r2SCAN gives Fe$_2$ScLuO$_6$ [P1, No. 1] a largest on-site spin moment of 4.040 Bohr magnetons. Experimentally, Fe2ScLuO6 (alloy, P63cm) has an ordered moment of 3.5 μB (for Fe, 5 K, neutron powder diffraction).
GW (G0W0 from PBEsol) predicts that 4H-SiC [P6$_3$mc, No. 186] (+2.4% biaxial strain in the (0001) plane) has a theoretical E$_g$^dir of 4.171 eV. Experimentally, unstrained SiC (3C, F-43m) has a smallest direct gap of 6.0 eV (298 K).
PBE gives Ni$_6$FeMn [P4/mmm, No. 123] a length of lattice vector a of 5.027 Å, a c lattice constant of 3.561 Å, a theoretical density of 8.542 g/cm³ and an average nearest-neighbor distance of 2.499 Å.
MACE-MPA-0 (machine-learned potential) gives NiSiAs [F-43m, No. 216] a wavenumber of the lowest-lying optical phonon at the Brillouin zone centre (negative if imaginary) of 151.9 cm⁻¹.
PBE predicts that FeSb$_2$ [Fmmm, No. 69] (remark: not the ground state) has a theoretical density of 8.148 g/cm³, an average nearest-neighbor distance of 2.820 Å, a length of lattice vector a of 5.540 Å, a b of 9.359 Å, a c lattice constant of 9.414 Å and a Sb-site bond length averaged over the 15 nearest neighbours of 3.265 Å. Experimentally, FeSb2 (loellingite, Pnnm) has a density of 8.16 g/cm³ (298 K).
PBEsol gives MgGeO$_3$ [R32, No. 155] (+2.4% biaxial strain in the (0001) plane) a length of lattice vector a of 5.132 Å, a c lattice constant of 13.19 Å, a theoretical density of 4.800 g/cm³, an average nearest-neighbor distance of 1.953 Å, a minimum distance from Mg to its nearest neighbors of 2.011 Å and a d$_{max}$ from Mg to its first coordination shell of 2.223 Å. Measurements on unstrained MgGeO3 (ilmenite, R-3) find a density of 4.97 g/cm³.
revPBE predicts that alpha-AlNaO$_2$ has an effective mass of electrons of 0.39 m_e.
rigid-ion Morse (force field) predicts that SnZnMgO$_4$ [Imma, No. 74] has a volume of 11 Å³ per atom.
PBE gives Ga$_4$CdMgO$_8$ [F-43m, No. 216] (remark: doubtful) an orientationally averaged effective hole mass (harmonic average) of 3.608 m_e.
GFN1-xTB (tight binding) gives InGa2N3 [P3m1] (-2% biaxial strain in the (0001) plane) a volume of 14 Å³ per atom.
PBE gives K$_6$ZnS$_4$ [P6$_3$mc] a volume of 30 Å³ per atom.
PBEsol gives Zn$_3$CdO$_4$ [Pm, No. 6] a heat of formation of -1.3 eV per atom.
PET-OMat-S (machine-learned potential) gives Ti$_4$HCl [P2/m, No. 10] a wavenumber of the lowest-lying optical phonon at the Brillouin zone centre (negative if imaginary) of -378.2 cm⁻¹.
PBEsol gives MnRh [Pm-3m] a volume of 13 Å³ per atom. As measured, it has a volume of 14.20 Å³/atom (diffraction).
HSE06 gives Ge$_5$Sn [P-62m, No. 189] a theoretical E$_g$ of 0.0 eV.
PET-OMat-S+D3(BJ) (machine-learned potential) gives Sn$_4$GeS$_5$Se$_5$ [P3m1, No. 156] a heat of formation of -0.4 eV per atom.
r2SCAN predicts that HfSSe [P3m1, No. 156] has a theoretical E$_g$ of 0.9 eV.
SCAN predicts that In$_4$AsN$_3$ [P-43m, No. 215] (+0.75% uniaxial strain along [111]) has an energy difference ΔE with respect to the unstrained lattice of 0.177 meV/atom and a uniaxial stress (+ tensile, − compressive) of 0.852 GPa.
CHGNet 0.3.0 (machine-learned potential) predicts that Al$_8$AsP$_3$Sb$_4$ [R3m, No. 160] has a volume of 25 Å³ per atom.
PBEsol predicts that calcite-type VBO$_3$ (+1.2% biaxial strain in the (0001) plane) has a volume of 9 Å³ per atom. Experimentally, unstrained VBO3 (R-3c) has a volume of 8.64 Å³/atom (diffraction).
r2SCAN+D3(BJ)-ATM predicts that Al$_2$BiLaO$_6$ [R32, No. 155] has an effective mass of electrons of 0.33 m_e.
r2SCAN+D3(BJ) gives GaInN$_2$ [Cm, No. 8] an orientationally averaged effective hole mass (harmonic average) of 0.259 m_e.
PBE predicts that TbV4Al8 [I4/mmm] has a heat of formation of -0.3 eV per atom.
MACE-MPA-0 (machine-learned potential) predicts that ScCu2InO4 [C2/m] (-1.5% biaxial strain in the (001) plane) has an energy difference ΔE with respect to the unstrained lattice of 4.136 meV/atom and an average in-plane normal stress (+ tensile, − compressive) of -3.199 GPa.
PBE gives an ultrathin sheet of BiAgCl$_4$ (+4% uniaxial strain along a shortest lattice vector, other dimensions held) an energy difference ΔE with respect to the unstrained lattice of 6.423 meV/atom and a uniaxial stress (tension positive) of 0.967 N/m.
PET-OMat-S (machine-learned potential) gives BiSn$_2$Ni$_3$Cu [Cm, No. 8] a volume of 18 Å³ per atom.
r2SCAN predicts that Hf3TiNb2N6 [P-3m1] (+0.75% biaxial strain in the (0001) plane) has an out-of-plane strain normal to (0001) of -0.682 %.
PBE gives Pt$_3$FeNi$_4$ [I4/mmm, No. 139] (remark: doubtful) a spin polarisation in the vicinity of the Fermi level of -57.43 %.
PBEsol gives AlGa$_3$N$_4$ [Pm, No. 6] (+1% biaxial strain in the (001) plane) a length of lattice vector a of 5.193 Å, a b of 3.196 Å, a c lattice constant of 5.442 Å, a theoretical density of 5.371 g/cm³, an average nearest-neighbor distance of 1.925 Å and a minimum distance from Ga to its nearest neighbors of 1.940 Å.
PBE predicts that Sn$_2$InCu$_3$Ag$_2$ [Pm, No. 6] (at 4.5 GPa) has a mean density of states in a window of roughly ±0.2 eV centred on E$_F$ of 0.348 states/eV per atom.
r2SCAN predicts that In$_4$AgNi [I422, No. 97] has a volume of 20 Å³ per atom.
PET-OMat-S (machine-learned potential) predicts that MoWN$_2$ [P6$_3$/mmc, No. 194] has a bulk modulus B of 378 GPa.